At the rMGGAC level, PbB2ZrO6 in R-3, No. 148 (at 4 GPa) shows a computed band gap of 4.51 eV.
At the r2SCAN+D3(BJ) level, ε-InSe in P-6m2, No. 187 shows a computed band gap of 0.82 eV. As measured, it has a band gap of 1.31 eV (4 K, near-band-edge photoluminescence peak).
According to PBEsol, LaAuSe2 in Pc, No. 7 has a computed band gap of 1.51 eV.
At the HSE06 level, Li2MnSiSe4 in I-42m shows a computed band gap of 2.73 eV.
At the DD-PBE0 level, N in P63/mmc, No. 194 (at 1.5 GPa) shows a computed band gap of 13.22 eV. As measured, N2 (Pa-3) has an optical gap of 8.5 eV (film, 6 K, VUV absorption).
At the HSE06 level, LaCuGe in P-6m2, No. 187 (+1.5% biaxial strain in the (0001) plane, other dimensions held) shows a computed band gap of 0.00 eV.
At the HSE06 level, LiAg2TaSe4 in I-4, No. 82 (-4.5% uniaxial strain along [100], other dimensions held) shows a computed band gap of 1.99 eV.
At the HSE06+D3 level, CuC2N3 in Cmcm, No. 63 shows a computed band gap of 3.93 eV.
According to HSE06, Mg4SiGeO8 in F-43m, No. 216 (-1.5% biaxial strain in the (001) plane) has a computed band gap of 6.14 eV.
At the TASK level, K2Na2PoSe in P4/nmm shows a computed band gap of 3.89 eV.
At the r2SCAN level, IrCo6 in R-3m, No. 166 shows a computed band gap of 0.00 eV.
According to HSE06, CdInN in P4/nmm, No. 129 has a computed band gap of 0.00 eV.
According to SOGGA11, C2CuN2Se2 in C2/m, No. 12 has a computed band gap of 0.00 eV.
At the r2SCAN level, tetragonal CrB shows a computed band gap of 0.00 eV. As measured, CrB (orthorhombic, Bf type, Cmcm) has a band gap of 0 eV (metallic, no gap).
At the DD-r2SCANH level, CaPb3Ge2O8 in C2, No. 5 (+0.5% uniaxial strain along [010]) shows a computed band gap of 4.82 eV.
At the HSE06 level, Cu2Se in P-3m1, No. 164 shows a computed band gap of 0.00 eV. Measurements on Cu2Se (cubic, Fm-3m) find a band gap of 1.4 eV (indirect).
At the HSE06 level, Pb3Zn2S2Te3 in Imm2, No. 44 shows a computed band gap of 0.48 eV.
At the HSE06 level, AgZn2GaO4 in C2 shows a computed band gap of 1.66 eV.
At the r2SCAN level, PbSrBiSbO6 in F-43m shows a computed band gap of 1.72 eV.
According to r2SCAN, AlZn2SbO6 in R3, No. 146 (on the lattice of ScZn2SbO6) has a computed band gap of 2.02 eV.
At the r2SCAN level, Mg2HgZnSeTe3 in Pmm2, No. 25 shows a computed band gap of 1.37 eV.
At the PBEsol level, LaAuCu2 in Amm2 shows a computed band gap of 0.00 eV.
At the vdW-DF-C09 level, Nb8Ru in I4/mmm shows a computed band gap of 0.00 eV.
According to TPSSh, β-O has a computed band gap of 3.30 eV.